PET-OMat-S (machine-learned potential) run on InSc₂N₃ (I4̄m2), lattice parameters set to InGa₂N₃ values finished: lowest zone-center optical phonon frequency (negative if imaginary) = 98.61 cm-1
HSE06 run on Sr2Ca4TeSe5 (C2/m) finished: mixing energy relative to SrCa₂Te₃ and SrCa₂Se₃ in the P3̄m1 structure = 11.21 meV atom⁻¹
PBEsol run on ordered W₀.₂₅Mo₀.₇₅Ru (P6̄m2) finished: average volume per atom = 14 Å^3/atom
r2SCAN run on V₅Zn (Cmmm) finished: mass density = 6.654 g/cc, average nearest-neighbor distance ⟨dNN⟩ = 2.498 Å, a = 4.320 Å, b-axis lattice constant = 12.13 Å, unit-cell edge length c = 3.048 Å, mean bond length between the Zn site and its 14 nearest neighbours = 2.781 Å
DSH run on Li₃TaO₄ (lithium orthotantalate) (C2/m), (001) biaxial strain, ε = +2% finished: calculated bandgap energy = 5.8 eV; vs lab value: unstrained Li3TaO4 (alloy, Fm-3m): band gap 4.65 eV
optB88-vdW run on Ru₆AlSi (P4/mmm) finished: DOS near EF (about ±0.2 eV) = 1.665 states/eV per atom
LDA run on ordered Mg₀.₆Zn₀.₄Se (R3̄m) finished: E_form = -1.0 eV atom⁻¹
LDA run on Al4N3P (P-43m), +2.25% biaxial strain in the (001) plane finished: strain energy = 8.029 meV atom⁻¹, average in-plane stress (tensile positive) = 4.642 GPa